| compound | symmetry | lab value | method | bulk modulus K [GPa] |
|---|---|---|---|---|
| Ba$_2$La$_8$Al$_2$Sb$_2$O$_3$ | P4/mmm | - | r2SCAN+rVV10 | 60 |
| Cu$_{10}$MnPd(PO$_4$)$_4$ | P1 | - | DFT (r2SCAN) | 71 |
| CaPtSiO$_5$ | P-1 | - | DFT (r2SCAN) | 108 |
| Cu4Te3S | I-42m | - | r2SCAN+rVV10 | 72 |
| NaCaOF | P4/mmm | - | DFT (r2SCAN) | 86 |
| SrPt$_4$P$_6$ | P2$_1$/c | - | DFT (r2SCAN) | 146 |
| K$_3$Mo$_4$O$_{12}$ | R-3 | - | r2SCAN+U | 26 |
| Ba7LaMnNb15O48 | P1 | - | DFT (r2SCAN) | 101 |
| RuPt | P4/nmm | - | DFT (r2SCAN) | 299 |
| CuIrO$_4$ | Cmmm | - | DFT (r2SCAN) | 208 |
| HfGe | P6$_3$/mmc | - | DFT (r2SCAN) | 119 |
| MgFe$_2$O$_3$ | P-1 | - | r2SCAN+U | 169 |
| Sr$_2$LaCu$_2$O$_7$ | I4/mmm | - | DFT (r2SCAN) | 146 |
| Hf$_2$Cd$_2$N | P-3m1 | - | DFT (r2SCAN) | 121 |
| YSi$_2$ | Cmcm | - | DFT (r2SCAN) | 87 |
| Pt$_4$Bi$_3$Sb$_5$ | P-1 | - | DFT (r2SCAN) | 104 |
| LaPbGe | Cmcm | - | DFT (r2SCAN) | 58 |
| Co3CuAl4 | Im-3m | - | DFT (r2SCAN) | 160 |
| Ca$_4$ZnO$_5$ | I4/m | - | DFT (r2SCAN) | 125 |
| SnAs$_2$ | Pnnm | - | DFT (r2SCAN) | 58 |
| YPbGe$_2$ | Cmcm | - | DFT-LDA | 71 |
| In2S3 | Cmc21 | In2S3 (I41/amd): bulk modulus = 63 GPa (powder, high-pressure X-ray diffraction) | r2SCAN+rVV10 | 40 |
| Ni15VSi8O32 | R-3m | - | r2SCAN+U | 223 |
| TiZnAl2 | P4/mmm | - | DFT (r2SCAN) | 117 |
| (H$_3$O)$_2$(NO$_2$)(NO$_3$)$_3$ | P1 | - | r2SCAN+rVV10 | 9 |
| NpZrC$_2$ | R-3m | - | DFT (r2SCAN) | 185 |
| CuMg2AlTe4 | I-4 | - | r2SCAN+rVV10 | 47 |
| ZnBeSe$_2$ | Pm | - | DFT (r2SCAN) | 71 |
| Na$_3$Ti$_{14}$N$_{18}$ | P-31m | - | DFT (r2SCAN) | 174 |
| TaTe$_2$ | I4/mmm | - | DFT (r2SCAN) | 38 |
| Zr$_5$Al$_{13}$Ge$_2$ | Immm | - | DFT (r2SCAN) | 112 |
| Zn$_2$Fe$_3$RhO$_8$ | R-3m | - | r2SCAN+U | 189 |